[DFT (LDA)] BPSe₄ (I-4): K0 = 35 GPa
[DFT (LDA)] KAgF₄ (I4/mcm): mean atomic volume = 14.9 Å³ per atom [measured: volume = 16.17 Å³/atom (diffraction)]
[PET-OMAD-S (machine-learned potential)] ScAgSe2 (P-3m1): mean κ_lat (T = 300 K) = 1.000 W/mK, lattice thermal conductivity perpendicular to the c axis at 300 K = 1.150 W/mK, κph ∥ c at 300 K = 0.700 W/mK, orientation-averaged phonon thermal conductivity at 300 K for isotopically pure material = 1.002 W/mK
[DFT-PBEsol] sphalerite ZnSe, +1% uniaxial strain along [111]: K0 = 64 GPa [measured: unstrained ZnSe (zincblende, F-43m): bulk modulus = 62 GPa (ultrasonic)]
[PET-OMAD-S (machine-learned potential)] NaAuTe (P6₃/mmc): mean atomic volume = 26.2 Å³ per atom [measured: volume = 25.54 Å³/atom (diffraction)]
[DFT-r2SCAN] HfRuNiSi₂ (I-4m2): lowest optical-branch frequency at the BZ center (negative for an imaginary mode) = 114.5 cm⁻¹
[DFT-PBEsol] LiZnPS₄ (I-4), at 1.5 GPa: lowest optical-branch frequency at the BZ center (negative for an imaginary mode) = 80.90 cm⁻¹, mean κ_lat (T = 300 K) = 3.705 W/mK, lattice thermal conductivity perpendicular to the c axis at 300 K = 3.395 W/mK, κph ∥ c at 300 K = 4.325 W/mK, orientation-averaged phonon thermal conductivity at 300 K for isotopically pure material = 3.734 W/mK
[SevenNet-l3i5 (machine-learned potential)] AgAl (P-3m1): lowest optical-branch frequency at the BZ center (negative for an imaginary mode) = 47.99 cm⁻¹
[DFT-PBE] LaZn (Pm-3m), at 2 GPa: density of states within about 0.2 eV of the Fermi energy = 1.006 states/eV per atom, Fermi velocity averaged over the Fermi surface = 4.220 10⁵ m/s
[DFT-r2SCAN] BeH2 (P3121): calculated Eg (direct) = 6.378 eV
[GFN1-xTB (tight binding)] 2H-SiC (P6₃mc), +1% biaxial strain in the (0001) plane: total energy per atom referenced to zero strain = 3.401 meV/atom, average in-plane stress (tensile positive) = 4.731 GPa
[HSE06@PBE] SrGaSnH (P3m1): calculated E_gap = 0.91 eV